DFT results

W2AlC (P6_3/mmc)
functional: MS2
density of states within about 0.2 eV of the Fermi level: 0.676 states/eV per atom

YZrPt4 (F-43m), under 10 GPa
functional: DFT-PBEsol
density of states within about 0.2 eV of the Fermi level: 0.582 states/eV per atom

Fe5Co4Pt (P4/mmm)
functional: optB88-vdW
density of states within about 0.2 eV of the Fermi level: 0.777 states/eV per atom
spin polarisation near the Fermi level: -59.08 %
largest spin moment on one atom: 2.777 μB

Bi2SbTe3 (P-3m1), -2.4% biaxial strain in the (0001) plane
functional: DFT (r2SCAN)
remark: doubtful
density of states within about 0.2 eV of the Fermi level: 0.736 states/eV per atom

Co3Pt2Cu3 (P-4m2), +1.5% uniaxial strain along [001]
functional: BLYP
density of states within about 0.2 eV of the Fermi level: 1.058 states/eV per atom
spin polarisation near the Fermi level: -65.29 %
largest spin moment on one atom: 1.731 μB

Ag3Cu2NiSn2 (Amm2)
functional: DFT-PBEsol
density of states within about 0.2 eV of the Fermi level: 0.411 states/eV per atom

FeNi (Pm-3m)
functional: DFT (r2SCAN)
density of states within about 0.2 eV of the Fermi level: 1.317 states/eV per atom
mean Fermi velocity: 2.875 10⁵ m/s
spin polarisation near the Fermi level: -77.64 %
largest spin moment on one atom: 3.114 μB
experimental value: FeNi (alloy, Fm-3m): ordered moment = 2.6 μB (for Fe, neutron diffuse scattering)

La2MoN2O2 (P-6m2)
functional: LAK
density of states within about 0.2 eV of the Fermi level: 0.120 states/eV per atom
largest spin moment on one atom: 1.247 μB

Ta2Nb2WB5 (R-3m)
functional: DFT-PBEsol
density of states within about 0.2 eV of the Fermi level: 0.251 states/eV per atom

VSnS2Se2 (P3m1), +1.5% (0001) biaxial strain
functional: DFT (LDA)
density of states within about 0.2 eV of the Fermi level: 0.334 states/eV per atom
spin polarisation near the Fermi level: 77.88 %
largest spin moment on one atom: 1.174 μB

beta′-TaRu, -1% (001) biaxial strain
functional: DFT-PBE
density of states within about 0.2 eV of the Fermi level: 1.005 states/eV per atom
mean Fermi velocity: 5.008 10⁵ m/s
energy relative to the unstrained cell: 3.073 meV/atom
mean in-plane stress, positive in tension: -2.995 GPa

WC-type NbN (P-6m2), +3% biaxial strain in the (0001) plane
functional: DFT-PBEsol
density of states within about 0.2 eV of the Fermi level: 0.145 states/eV per atom
energy relative to the unstrained cell: 42.74 meV/atom
mean in-plane stress, positive in tension: 20.56 GPa

CrCoAs (P4/nmm), +4.5% (001) biaxial strain
functional: DFT (LDA)
density of states within about 0.2 eV of the Fermi level: 1.209 states/eV per atom
spin polarisation near the Fermi level: 64.37 %
largest spin moment on one atom: 1.893 μB
energy relative to the unstrained cell: 49.85 meV/atom
mean in-plane stress, positive in tension: 13.04 GPa

CdIn2SnO6 (P-6m2)
functional: DFT-PBEsol
density of states within about 0.2 eV of the Fermi level: 0.090 states/eV per atom

PtPdSi2 (Pmn21), -1% uniaxial strain along [100]
functional: DFT (LDA)
density of states within about 0.2 eV of the Fermi level: 0.230 states/eV per atom
energy relative to the unstrained cell: 0.592 meV/atom
uniaxial stress, positive in tension: -1.294 GPa

SrCaHfNbO6 (I-4)
functional: DFT-PBE
density of states within about 0.2 eV of the Fermi level: 0.279 states/eV per atom

W2Co (Fmmm)
functional: LDA (VWN)
density of states within about 0.2 eV of the Fermi level: 0.548 states/eV per atom
mean Fermi velocity: 4.848 10⁵ m/s

ZnCu2SnO4 (P4mm), at 6 GPa
functional: LDA+SOC
density of states within about 0.2 eV of the Fermi level: 0.346 states/eV per atom

CoNiAu2Sn4 (C2/m)
functional: SCAN
density of states within about 0.2 eV of the Fermi level: 0.458 states/eV per atom

breithauptite (NiSb) (P63/mmc), started as P63/mmc
functional: DFT-PBEsol
density of states within about 0.2 eV of the Fermi level: 0.506 states/eV per atom
mean Fermi velocity: 6.123 10⁵ m/s
shear modulus (Hill average): 56.74 GPa
Young's modulus (Hill average): 148.4 GPa
elastic constant C11: 196.6 GPa
elastic constant C12: 104.7 GPa

HfNb2WN2 (P4mm)
functional: PW91
density of states within about 0.2 eV of the Fermi level: 0.789 states/eV per atom

Hf2Si2PI (P4mm), uniaxially strained by +2% along [001], zero transverse strain
functional: DFT-PBEsol
remark: doubtful
density of states within about 0.2 eV of the Fermi level: 0.204 states/eV per atom

NbMoS2Se2 (P3m1), -3.6% biaxial strain in the (0001) plane
functional: DFT (LDA)
density of states within about 0.2 eV of the Fermi level: 0.492 states/eV per atom

Ga4N3As (Pmm2), [010]–[100] shear strain: +1.5%
functional: DFT (LDA)
density of states within about 0.2 eV of the Fermi level: 0.088 states/eV per atom